| formula | symmetry | case | method | remark | result | measured |
|---|---|---|---|---|---|---|
| Cs2ScAlF4Cl4 | I4/mmm | - | HSE | - | ρ$_{calc}$ 3.404 g/cm³; average distance from each atom to its closest neighbor 2.304 Å; unit-cell parameter a 5.534 Å; c-axis lattice parameter 17.70 Å; mean Cs-site bond distance (CN = 8) 3.430 Å | - |
| trigonal In$_2$AlP$_2$As | No. 156 | - | BEEF-vdW | - | heat of formation -0.30 eV/atom | - |
| Ta4VCr5 | P4/mmm | - | r²SCAN+rVV10 | - | atomic volume 14.1 Å³ per atom | - |
| triclinic C$_{16}$Co$_2$F$_{24}$Se$_8$ | No. 2 | lattice parameters set to C$_{16}$Co$_2$F$_{24}$S$_8$ values | r²SCAN+rVV10 | - | largest single-site spin moment (m$_{max}$) 0.975 Bohr magnetons | - |
| BaLaFe2O6 | P4/mmm | - | MS2 | doubtful: the run may have ended in a false, metastable or unconverged electronic or spin state | DOS near E$_F$ (about ±0.2 eV) 0.734 states/eV per atom; electron spin polarization in an energy window around E$_F$ -77.40 %; largest single-site spin moment (m$_{max}$) 1.445 Bohr magnetons | - |
| trigonal Cd$_2$Mg$_4$Se$_3$Te$_3$ | No. 156 | - | PET-OMat-S (machine-learned potential) | - | atomic volume 31.4 Å³ per atom | - |
| tetragonal Ta$_2$MnAu$_9$ | No. 123 | - | GGA-PBEsol | doubtful | average distance from each atom to its closest neighbor 2.848 Å; c-axis lattice parameter 11.88 Å | - |
| CuAlS2 | R3m | - | MACE-MPA-0 (machine-learned potential) | - | atomic volume 19.6 Å³ per atom | CuAlS2 (I-42d): volume 18.57 Å³/atom (diffraction) |
| tetragonal Ta$_3$Cr$_5$ | No. 123 | - | MACE-MPA-0 (machine-learned potential) | - | heat of formation 0.02 eV/atom | - |
| triclinic Au$_2$N$_4$TeSe | No. 2 | ordered, space group P-1, 100% unlike pairs | r²SCAN+D3(BJ) | - | relative energy E$_{rel}$ (reference: P1 ordering) 1.972 meV atom⁻¹ | - |
| tetragonal Mn$_2$Zr$_2$CSn$_2$ | No. 139 | - | MS0 | - | DOS near E$_F$ (about ±0.2 eV) 0.419 states/eV per atom; electron spin polarization in an energy window around E$_F$ -8.66 %; largest single-site spin moment (m$_{max}$) 3.223 Bohr magnetons | - |
| Pd2In3 | P-3m1 | - | rSCAN | - | DOS near E$_F$ (about ±0.2 eV) 0.275 states/eV per atom | - |